{"formula": "PtIrGeSi", "sg": "Pm", "xc": "BLYP", "calculated band gap [eV]": 0.00}
{"formula": "24R-silicon carbide", "case": "+1.5% strain applied along the [0001] axis", "xc": "GFN1-xTB (tight binding)", "calculated band gap [eV]": 2.07, "lab value": "unstrained SiC (24R, R3m): band gap = 2.73 eV (8 K, exciton energy gap)"}
{"formula": "ZrSiC2", "sg": "P63mc", "case": "+1.5% biaxial strain in the (0001) plane, other dimensions held", "xc": "DFT (LDA)", "calculated band gap [eV]": 0.84}
{"formula": "polar orthorhombic zirconia", "case": "(001) biaxial strain, ε∥ = -1.5%, ε⊥ = 0", "xc": "PBE0@PBE", "calculated band gap [eV]": 6.72, "lab value": "unstrained ZrO2 (P21/c): band gap = 5.5 eV"}
{"formula": "wurtzite aluminum nitride", "sg": "P6₃mc", "xc": "PBEsol+D3", "calculated band gap [eV]": 4.32, "lab value": "band gap = 5.9 eV (wurtzite, 300 K)"}
{"formula": "SnLiMg", "sg": "F-43m", "case": "+2% strain applied along the [111] axis", "xc": "SCAN", "calculated band gap [eV]": 0.00}
{"formula": "Mo₂WTe₆", "sg": "P3m1", "xc": "PBE0@PBE", "calculated band gap [eV]": 1.84}
{"formula": "gallium nitride", "sg": "P6₃/mmc", "case": "2 GPa", "xc": "HSE06@PBE", "calculated band gap [eV]": 2.46, "lab value": "GaN (hexagonal, P63mc) at ambient pressure: band gap = 3.4 eV"}
{"formula": "Ba2GaTaN4", "sg": "P4mm", "xc": "vdW-DF-C09", "calculated band gap [eV]": 0.66}
{"formula": "CaSrF₄", "sg": "P4/mmm", "xc": "DFT-HSE06", "calculated band gap [eV]": 9.11}
{"formula": "Co₂Mo", "sg": "Fd-3m", "case": "(001)-plane biaxial strain: -2.4%", "xc": "DFT-PBEsol", "calculated band gap [eV]": 0.00}
{"formula": "Bi2Al4O9", "sg": "Pbam", "case": "+1% biaxial strain in the (001) plane", "xc": "DFT-PBEsol", "calculated band gap [eV]": 2.73}
{"formula": "GeSi₂N₄", "sg": "Pm", "case": "-1% strain applied along the [010] axis", "xc": "MS2", "calculated band gap [eV]": 4.22}
{"formula": "WO3", "sg": "Pm-3m", "case": "+1.5% uniaxial strain along [111]", "xc": "DFT-PBE", "calculated band gap [eV]": 0.64, "lab value": "unstrained WO3 (phase not stated): band gap = 2.6 eV (direct)"}
{"formula": "InBAlN₃", "sg": "P2₁", "case": "-3.6% axial strain along [010] at fixed cross-section", "xc": "HSE06@PBE", "calculated band gap [eV]": 3.58}
{"formula": "SnHf₃O₈", "sg": "P-4m2", "xc": "SCAN", "calculated band gap [eV]": 3.24}
{"formula": "HfSiO4", "sg": "P-4m2", "xc": "B3LYP", "calculated band gap [eV]": 4.15, "lab value": "HfSiO4 (amorphous): band gap = 6.0 eV"}
{"formula": "NbBiLi₂O₆", "sg": "R-3", "case": "using the Li₂TaNbO₆ cell parameters", "xc": "DFT-HSE06", "calculated band gap [eV]": 3.23}
{"formula": "WSnO₅", "sg": "Pm", "case": "10 GPa", "xc": "WC", "calculated band gap [eV]": 0.23}
{"formula": "HZO", "sg": "P-4m2", "xc": "HSE06@PBE", "calculated band gap [eV]": 6.27}
{"formula": "ZnPt₃Se₄", "case": "two-dimensional crystal", "xc": "GFN1-xTB (tight binding)", "calculated band gap [eV]": 0.00}
{"formula": "hexagonal La2O3", "sg": "P-3m1", "case": "-1% biaxial strain in the (0001) plane", "xc": "WC", "calculated band gap [eV]": 3.79, "lab value": "unstrained La2O3 (P-3m1): band gap = 6.0 eV (approximate)"}
{"formula": "cadmium tin arsenide", "sg": "Aem2", "xc": "SCAN", "calculated band gap [eV]": 0.00, "lab value": "CdSnAs2 (I-42d): band gap = 0.26 eV"}
{"formula": "ZrCaO₂I₂", "sg": "P4mm", "case": "2 GPa", "xc": "HSE06@PBE", "calculated band gap [eV]": 2.15}
{"formula": "SnGe₂SeTe₂", "sg": "P3m1", "case": "shear strain of +1.8% between the [0001] and [1-100] directions", "xc": "DFT-r2SCAN", "calculated band gap [eV]": 0.31}
{"formula": "Au2I3", "sg": "R-3c", "case": "at 8 GPa", "xc": "AM05", "calculated band gap [eV]": 0.00}
{"formula": "BiTl₂SbSe₄", "sg": "C2/m", "case": "(010)-plane biaxial strain: -2%", "xc": "DFT-PBEsol", "calculated band gap [eV]": 0.00}
{"formula": "sodium sulfide", "sg": "P6₃/mmc", "xc": "GW (G₀W₀@LDA)", "calculated band gap [eV]": 3.23}
{"formula": "CuCo", "sg": "Pmm2", "case": "(001)-plane biaxial strain: +1.5%", "xc": "DFT-PBEsol", "calculated band gap [eV]": 0.00}
{"formula": "MoWO₆", "sg": "P4mm", "xc": "DFT (LDA)", "remark": "doubtful: the gap is so narrow that the bands may be crossed or inverted", "calculated band gap [eV]": 0.12}
{"formula": "SnSiGe₂", "sg": "I-42d", "case": "(001)-plane biaxial strain: +1.5%", "xc": "HSE06@PBE", "calculated band gap [eV]": 0.73}
{"formula": "LiCuIBr", "sg": "P3m1", "xc": "DFT-HSE06", "calculated band gap [eV]": 3.29}